## Ag3Bi (Pm-3m)
PBE results
electronic density of states near the Fermi level (within about 0.2 eV): 0.308 states/eV per atom

## InN4Ti3 (Pm-3m)
PBE results
min. optical phonon freq. at Γ (imag. as negative): 127.0 cm^-1

## B1 lithium chloride, -1% biaxial strain in the (001) plane
r²SCAN results
mass per unit volume: 2.168 g/cm³
experiment: unstrained LiCl (Fm-3m): density = 2.1 g/cm³ (given as relative density)

## Ti3V2Ge3 (P63/mcm), -0.8% uniaxial strain along [0001]
r²SCAN results
volume per atom: 14.9 Å^3/atom

## ordered LiBeAs0.5Sb0.5 (P-6m2)
PBEsol results
bulk modulus B0: 45 GPa

## Ga2NP (R3m), -2.4% uniaxial strain along [0001]
MACE-MPA-0 (machine-learned potential) results
volume per atom: 16.0 Å^3/atom

## Ca3HfO9Ti2 (P-3m1), on the lattice of Sr3HfTi2O9
PBEsol results
calculated bandgap energy: 2.19 eV

## rhombohedral aluminum carbide, +1.6% biaxial strain in the (0001) plane
PBE+D3 results
volume per atom: 11.7 Å^3/atom
experiment: unstrained Al4C3 (R-3m): volume = 11.42 Å³/atom (diffraction)

## cubic CsCdCl3 (Pm-3m)
GW (G₀W₀@PBE) results
calculated bandgap energy: 3.72 eV
experiment: CsCdCl3 (P63/mmc): optical gap = 4.75 eV (optical absorption)

## LuS2 (P4/nmm)
r²SCAN results
remark: doubtful: it includes the strain energy of another functional's geometry
enthalpy of formation: -1.83 eV atom⁻¹

## PtNiSi2 (Pmn21)
PBEsol results
volume per atom: 13.5 Å^3/atom

## Mg4GeSiO8 (F-43m)
r²SCAN results
conduction-band effective mass: 0.38 m_e

## AlGaInO6Y (R3), +1% biaxial strain in the (0001) plane, other dimensions held
r²SCAN results
energy difference ΔE with respect to the unstrained lattice: 3.443 meV/atom
mean in-plane stress σ∥ (positive = tensile): 5.044 GPa

## zinc blende silicon carbide, +1.5% biaxial strain in the (001) plane
PBE0 results
calculated bandgap energy: 2.72 eV
experiment: unstrained SiC (3C, F-43m): band gap = 2.2 eV (298 K)

## Cu2O4Si (I41/amd), -0.75% uniaxial strain along [001]
MACE-MPA-0 (machine-learned potential) results
remark: doubtful: it relaxed to a cell whose proportions differ from the given one's by over 8%
volume per atom: 11.6 Å^3/atom

## aluminum chloride (C2/m), -0.75% biaxial strain in the (001) plane
PBE+D3 results
energy difference ΔE with respect to the unstrained lattice: 0.655 meV/atom
mean in-plane stress σ∥ (positive = tensile): -0.721 GPa

## C2N2Ta3V (P3m1)
PBE results
electronic density of states near the Fermi level (within about 0.2 eV): 0.584 states/eV per atom

## NbS2Se2W (P3m1)
GFN1-xTB (tight binding) results
remark: doubtful: it relaxed to a cell whose proportions differ from the given one's by over 8%
electronic density of states near the Fermi level (within about 0.4 eV): 0.614 states/eV per atom

## Al2N7Sc5 (C2/m)
PBEsol results
volume per atom: 10.4 Å^3/atom

## Au7Fe (I4/mmm)
PBEsol results
electronic density of states near the Fermi level (within about 0.4 eV): 0.730 states/eV per atom
maximum local spin moment: 3.125 Bohr magnetons

## B4Co2FePt (Pm)
revPBE results
remark: doubtful: it includes the strain energy of another functional's geometry
enthalpy of formation: -0.20 eV atom⁻¹

## TiRuIrAl (P4mm)
PBE results
enthalpy of formation: -0.90 eV atom⁻¹

## BiHgPZn2 (P4mm)
PBE+D3(BJ) results
remark: doubtful
electronic density of states near the Fermi level (within about 0.2 eV): 0.299 states/eV per atom

## RuNiTi2 (P4/mmm)
RPBE results
enthalpy of formation: -0.53 eV atom⁻¹

## ordered Cd0.8Mg0.2Se (I-4m2)
PET-MAD-S 1.6 (machine-learned potential) results
enthalpy of formation: -0.90 eV atom⁻¹

## Ta2NbCN2 (Amm2)
LDA results
electronic density of states near the Fermi level (within about 0.2 eV): 0.230 states/eV per atom

## ordered Zr0.25Ti0.75O2 (Pm)
rigid-ion Morse (force field) results
volume per atom: 17.9 Å^3/atom

## BaY2Zr (P-6m2), +1% uniaxial strain along [1-100]
PBEsol results
average lateral strain: -0.286 %

## LaNaO6Zr2 (I-42m), -3% biaxial strain in the (001) plane
SevenNet-0 (machine-learned potential) results
volume per atom: 13.4 Å^3/atom

## EuPb3 (Pm-3m)
LDA results
remark: not the ground state; doubtful
electronic density of states near the Fermi level (within about 0.2 eV): 0.429 states/eV per atom
mean Fermi speed: 3.952 10⁵ m/s
spin polarization ratio near the Fermi energy: 12.85 %

## Ga2O6SrZr (R32)
MACE-MPA-0 (machine-learned potential) results
enthalpy of formation: -2.50 eV atom⁻¹

## ordered Ba0.5Sr0.5RuO3 (P4/mmm)
MACE-MPA-0 (machine-learned potential) results
bulk modulus B0: 165 GPa